DFT results

- D022 niobium trialuminide: DFT (PBE) calculated band gap 0.00 eV; vs lab value: NbAl3 (tI8 (Al3Ti type), I4/mmm): band gap 0 eV (a metal, no gap)
- HfMoSi4 (space group P4/mmm): MACE-MPA-0 (machine-learned potential) shear modulus (Hill average) 128.5 GPa, Young's modulus (Hill average) 311.0 GPa, elastic constant C11 327.9 GPa, elastic constant C12 136.2 GPa, elastic constant C13 75.12 GPa, elastic constant C33 381.5 GPa
- fluorite-type strontium dichloride (space group Fm-3m), +1% biaxial strain parallel to (001): PBE+D3(BJ) volume 28.4 Å³/atom; vs lab value: unstrained SrCl2 (Fm-3m): volume 28.30 Å³/atom (diffraction)
- SrGe2 (space group P6/mmm): r2SCAN meta-GGA volume 25.6 Å³/atom; vs lab value: SrGe2 (P-3m1): volume 25.11 Å³/atom (diffraction)
- ordered InP0.5As0.5 (space group R-3m): DFT (PBEsol) elastic constant C13 62.46 GPa, elastic constant C33 107.2 GPa, elastic constant C44 45.84 GPa, Drude plasma energy (mean over directions) 6.703 eV, Drude plasma energy (in the basal plane) 6.652 eV, Drude plasma energy (along c) 6.805 eV
- ordered Si0.5Ge0.5 (space group P3m1): DFT (PBEsol) elastic Debye temperature 453.0 K
- Ir (iridium), +3% biaxial strain parallel to (001): r2SCAN meta-GGA density of states within about 0.2 eV of the Fermi level 0.946 states/eV per atom, mean Fermi velocity 7.630 10⁵ m/s, Drude plasma energy (mean over directions) 10.42 eV, Drude plasma energy (in the basal plane) 10.55 eV, Drude plasma energy (along c) 10.17 eV, resistivity times mean free path, ρλ (mean over directions) 3.805 10⁻¹⁶ Ω m²; vs lab value: Ir (Fm-3m): product of resistivity and mean free path 3.8 10⁻¹⁶ Ω m² (film, 295 K, by Fuchs' model, Fuchs-Sondheimer fit of resistivity against thickness)
- BaAlGeH (space group P3m1), +2% biaxial strain in the (0001) plane, other dimensions held: DFT (PBEsol) energy relative to the unstrained cell 7.496 meV/atom, mean in-plane stress, positive in tension 2.874 GPa
- C2NbZr (space group P4/mmm): DFT (PBEsol) density 7.323 g/cm³, mean distance to the nearest neighbour 2.270 Å, mean distance from Zr to its 6 nearest neighbours 2.277 Å, mean distance from Nb to its 6 nearest neighbours 2.277 Å
- hexagonal lanthanum oxysulphide: SevenNet-l3i5 (machine-learned potential) formation energy -3.20 eV/atom; vs lab value: formation enthalpy -1724 kJ/mol, or -3.573 eV/atom (powder, average of compiled experimental values)
- xenotime yttrium(III) phosphate: DFT (PBEsol) density 4.292 g/cm³, mean distance to the nearest neighbour 1.673 Å, lattice constant a 6.883 Å, lattice constant c 6.006 Å, mean distance from the Y site to its 8 nearest neighbours 2.332 Å; vs lab value: density 4.31 g/cm³, a = 6.894, c = 6.052 Å (tetragonal)
- AlBaGa (space group P-6m2): r2SCAN meta-GGA phonon-limited resistivity at 300 K 75.0 μΩ cm
- Hg2MgTe3 (space group I-4m2): DFT (PBE) volume 35.9 Å³/atom
- C2TaTi (space group P-4m2): PET-OMAD-S (machine-learned potential) formation energy -0.15 eV/atom
- GeMgY (space group P6_3/mmc): DFT (PBEsol) volume 21.0 Å³/atom
- CaCN2 (calcium carbodiimide) (space group R-3m): GLLB-SC calculated band gap 6.67 eV